Simulation summary

With EAM (force field), we obtain for NiCo (Pmma) a volume of 11 A^3/atom.

With HSE06, we obtain for Au₂YAl (Fm-3m) a volume of 20 A^3/atom.

Calculations on CuTi₃ (Pm-3m) ((110) plane strained biaxially by +0.5%) with LDA yield a volume of 15 A^3/atom. In the lab, unstrained CuTi3 (P4/mmm) shows a volume of 15.53 Å³/atom (diffraction).

Calculations on C₁₄H₂₄Si₂ (C2/m) with r2SCAN+D3(BJ) (remark: doubtful: the cell isn't fully relaxed) yield a volume of 10 A^3/atom. In experiments on it, the volume is 10.27 Å³/atom (173 K, diffraction).

With r2SCAN, we obtain for 36H-silicon carbide a volume of 10 A^3/atom. Experimentally, it has a volume of 10.33 Å³/atom (diffraction).

With PBEsol, we obtain for Al₃VZr₂ (R-3m) (AFM stacking of FM (10-10) layers) a volume of 17 A^3/atom.

With r2SCAN+rVV10, we obtain for Co₂La₂Ge (R-3m) a volume of 24 A^3/atom.

Calculations on Zn₃HgCdSe₅ (Imm2) ((001) plane strained biaxially by +1%) with PBEsol yield a volume of 25 A^3/atom.

Calculations on MoIrSi (Pnma) with PET-OMat-S (machine-learned potential) yield a volume of 14 A^3/atom.

Calculations on AlSc₃Zn₂O₈ (R-3m) with r2SCAN yield a volume of 11 A^3/atom.

With HSE06, we obtain for Zr₃GeO₈ (I-42m) ([001] axis strained uniaxially by +1.6%) a volume of 11 A^3/atom. When unstrained Zr3GeO8 (I-42m) is measured, the volume is 10.91 Å³/atom (diffraction).

With r2SCAN, we obtain for La2Ag2ZnCd (P-3m1) a volume of 25 A^3/atom.

With MACE-MPA-0 (machine-learned potential), we obtain for Al₈Au (I4/mmm) a volume of 16 A^3/atom.

With MACE-MPA-0 (machine-learned potential), we obtain for NaCd2InS4 (Cm) a volume of 27 A^3/atom.

Calculations on Ru₆Nb₂Ta₃Ti (P4mm) with optB88-vdW yield a volume of 16 A^3/atom.

Calculations on Al₄Cu₄NiCo (Cm) ([001] axis strained uniaxially by +1%) with PET-OMat-S (machine-learned potential) yield a volume of 13 A^3/atom.